Computed values

Measurements on NaHF2 (R-3m) find a highest zone-centre phonon of 1500 cm⁻¹ (A2u, HF2 asymmetric stretch, broad band, vibrational and neutron spectroscopy). At the PBEsol level, NaHF2 [R-3m] (remark: without LO-TO splitting) shows a highest Γ-point phonon frequency of 1710 cm-1.

At the PBE level, tetragonal InTe [I4/mcm] (-2.25% strain applied along the [110] axis) (remark: without LO-TO splitting) shows a highest Γ-point phonon frequency of 177 cm-1.

According to LDA, HfWO4 [I-4m2] (remark: without LO-TO splitting) has a highest Γ-point phonon frequency of 637 cm-1.

According to PBEsol, an ultrathin sheet of WVS4 (+1.6% in-plane biaxial strain) (remark: without LO-TO splitting) has a highest Γ-point phonon frequency of 413 cm-1.

At the PET-OMAD-S (machine-learned potential) level, CsNaPb2I6 [P4/mmm] (remark: without LO-TO splitting) shows a highest Γ-point phonon frequency of 121 cm-1.

According to PBEsol, MgLi2 [Fd-3m] (remark: without LO-TO splitting) has a highest Γ-point phonon frequency of 498 cm-1.

According to MACE-MPA-0 (machine-learned potential), Ta2Ru2CN3 [P3m1] (remark: without LO-TO splitting) has a highest Γ-point phonon frequency of 545 cm-1.

According to rev-vdW-DF2, Ga3AlAs4 [P3m1] (+3.6% uniaxial strain along [0001]) (remark: without LO-TO splitting) has a highest Γ-point phonon frequency of 339 cm-1.

At the PBEsol level, cubic perovskite PbMoO3 [Pm-3m] (under an applied pressure of 6 GPa) (remark: without LO-TO splitting) shows a highest Γ-point phonon frequency of 630 cm-1.

At the PBE+D3(BJ) level, TiS2 [P-3m1] (remark: without LO-TO splitting) shows a highest Γ-point phonon frequency of 384 cm-1.

At the LDA level, Ti2N2ClBr [Pmm2] (under biaxial strain of +1.5% in the (001) plane) (remark: without LO-TO splitting) shows a highest Γ-point phonon frequency of 638 cm-1.

According to PET-OMAD-S (machine-learned potential), In2GaPSb2 [I-4m2] (-1% strain applied along the [001] axis) (remark: without LO-TO splitting) has a highest Γ-point phonon frequency of 286 cm-1.

At the PBEsol level, Sr2GaNbO6 [P4/mmm] (remark: without LO-TO splitting) shows a highest Γ-point phonon frequency of 752 cm-1.

According to r2SCAN, CrMoO6 [P4mm] (remark: without LO-TO splitting) has a highest Γ-point phonon frequency of 1063 cm-1.

At the PET-OMat-S (machine-learned potential) level, Fe6PtAg [P4/mmm] (remark: doubtful: it relaxed to a cell whose proportions differ from the given one's by over 8%; without LO-TO splitting) shows a highest Γ-point phonon frequency of 257 cm-1.

According to PET-OMat-S (machine-learned potential), Zr2VN3 [P-3m1] (remark: without LO-TO splitting) has a highest Γ-point phonon frequency of 516 cm-1.

At the MACE-MPA-0+D3(BJ) (machine-learned potential) level, Ga2Al2GeO8 [C2/m] (remark: without LO-TO splitting) shows a highest Γ-point phonon frequency of 784 cm-1.

At the PET-OMAD-S (machine-learned potential) level, PbSi2N4 [P21/m] (remark: without LO-TO splitting) shows a highest Γ-point phonon frequency of 995 cm-1.

At the PBEsol level, BaAu2 [P6/mmm] (remark: without LO-TO splitting) shows a highest Γ-point phonon frequency of 112 cm-1.

According to PBE, an ultrathin sheet of WSeTe (+1% in-plane biaxial strain) (remark: without LO-TO splitting) has a highest Γ-point phonon frequency of 270 cm-1.

According to PBEsol, AuAg2 [P-3m1] (remark: without LO-TO splitting) has a highest Γ-point phonon frequency of 165 cm-1.

According to PET-OMAD-S (machine-learned potential), MgCdZnS3 [P3m1] (remark: without LO-TO splitting) has a highest Γ-point phonon frequency of 367 cm-1.

According to PET-MAD-S 1.6 (machine-learned potential), hexagonal TaB2 (remark: without LO-TO splitting) has a highest Γ-point phonon frequency of 829 cm-1.

At the rigid-ion Morse (force field) level, SnGeSi2O8 [C2/m] (remark: without LO-TO splitting) shows a highest Γ-point phonon frequency of 968 cm-1.

At the SevenNet-0 (machine-learned potential) level, IrPt2NiSi4 [Pm] (remark: without LO-TO splitting) shows a highest Γ-point phonon frequency of 342 cm-1.

At the PBEsol level, Pb3ZrHf2O9 [Pmm2] (remark: without LO-TO splitting) shows a highest Γ-point phonon frequency of 724 cm-1.

According to MACE-MPA-0 (machine-learned potential), BaCaTi2O6 [P4mm] (remark: without LO-TO splitting) has a highest Γ-point phonon frequency of 842 cm-1.

At the PET-OMat-S (machine-learned potential) level, YPtSb [F-43m] (remark: without LO-TO splitting) shows a highest Γ-point phonon frequency of 175 cm-1.

At the EAM (force field) level, Fe4Pd [I4/mmm] (remark: without LO-TO splitting) shows a highest Γ-point phonon frequency of 268 cm-1.

At the PET-OMat-S (machine-learned potential) level, ZrCrN2 [P-6m2] (remark: without LO-TO splitting) shows a highest Γ-point phonon frequency of 596 cm-1.

At the PET-OMat-S (machine-learned potential) level, YSc3AlN5 [R3m] (remark: without LO-TO splitting) shows a highest Γ-point phonon frequency of 647 cm-1.

As measured, KMgF3 (Pm-3m) has a highest zone-centre phonon of 457 cm⁻¹ (at room temperature, by far-infrared reflectivity, on a single crystal). At the SevenNet-l3i5+D3(BJ) (machine-learned potential) level, cubic perovskite KMgF3 (under biaxial strain of -1% in the (110) plane) (remark: without LO-TO splitting) shows a highest Γ-point phonon frequency of 490 cm-1.